First-principles data

## cubic TaVW2 (space group Fm-3m, #225)
r²SCAN results
net magnetic moment: 0.00 μB/atom

## orthorhombic Ta3MoCN3 (space group Pmm2, #25)
r²SCAN+rVV10 results
density: 13.53 g/cm³
energy above competing phases: 53 meV/atom
cohesive energy: 7.71 eV/atom
states at Fermi level: 0.01 per eV per atom

## monoclinic Na2CrO3 (space group C2/m, #12)
r²SCAN+U results
theoretical least direct gap: 0.86 eV

## tetragonal BaLuCuFeO5 (space group P4mm, #99)
r²SCAN+U results
net magnetic moment: 0.00 μB/atom

## CsTaB2O6 (space group Amm2)
GGA-PBEsol results
formation energy: -2.64 eV/atom

## tetragonal Mo2RuSb7 (space group I4/mmm, #139)
r²SCAN results
formation energy: -0.10 eV/atom

## triclinic Rb2NaMn3F12 (space group P-1, #2)
r²SCAN+U results
shear modulus: 20 GPa
Young's modulus: 50 GPa

## hexagonal YRh3Ga2 (space group P6/mmm, #191)
r²SCAN results
net magnetic moment: 0.00 μB/atom

## VMnSb (space group P4/nmm)
r²SCAN results
formation energy: -0.18 eV/atom

## tetragonal Bi2PdO4 (space group P4mm, #99)
r²SCAN+rVV10 results
volume: 15.7 Å³/atom
measured: Bi2PdO4 (I4cm): volume 15.69 Å³/atom (diffraction)

## orthorhombic CrNbO4 (space group Cmmm, #65)
r²SCAN+rVV10 results
density: 5.38 g/cm³
energy above competing phases: 34 meV/atom
cohesive energy: 6.39 eV/atom

## CsRbSe (space group P4/nmm)
GGA-PBEsol results
volume: 44.6 Å³/atom

## monoclinic Sm2CuFeO6 (space group P2_1/c, #14)
HSE results
density: 7.57 g/cm³
energy above competing phases: 33 meV/atom

## monoclinic NaMn2F6 (space group C2, #5)
r²SCAN+U results
largest atomic moment: 4.15 μB
magnetisation: 0.00 T
lead of parallel spins over the best other order: -1 meV per magnetic atom

## orthorhombic K2Au2In (space group Immm, #71)
r²SCAN results
net magnetic moment: 0.00 μB/atom

## BaIr3Sn4 (space group P4/mmm)
r²SCAN results
bulk modulus: 113 GPa

## senarmontite (Sb2O3)
r²SCAN results
formation energy: -1.41 eV/atom
measured: formation enthalpy -708.8 kJ/mol (cubic, 298 K)

## tetragonal K2Cu3CdSe4 (space group P4_2/mcm, #132)
r²SCAN results
density: 5.02 g/cm³
energy above competing phases: 43 meV/atom
cohesive energy: 3.15 eV/atom
states at Fermi level: 0.50 per eV per atom

## spinel CuCr2Se4
r²SCAN results
formation energy: -0.71 eV/atom

## cubic TiAuAl (space group F-43m, #216)
r²SCAN results
shear modulus: 61 GPa
Young's modulus: 159 GPa

## tetragonal CdAs2 (space group I4_122, #98)
r²SCAN results
energy given off on taking up O2: 4.51 eV per molecule
mass that the first step takes up as O2: 12.2 %

## triclinic CaCu2O4 (space group P-1, #2)
r²SCAN results
density: 4.14 g/cm³
cohesive energy: 4.44 eV/atom

## orthorhombic K3Ba2SrBi3 (space group Imm2, #44)
r²SCAN+rVV10 results
volume: 46.6 Å³/atom

## rhombohedral Hf4Os5Sn (space group R-3m, #166), NSP calculation
r²SCAN results
bulk modulus: 234 GPa